C6H19N4O7P (P21): theory against experiment

### Volume
| source | value | notes |
|---|---|---|
| measured | 8.41 Å³/atom | 130 K, diffraction |
| measured | 8.35 Å³/atom | 130 K, diffraction |
| r2SCAN+rVV10 | 8 Å³/atom | calculated |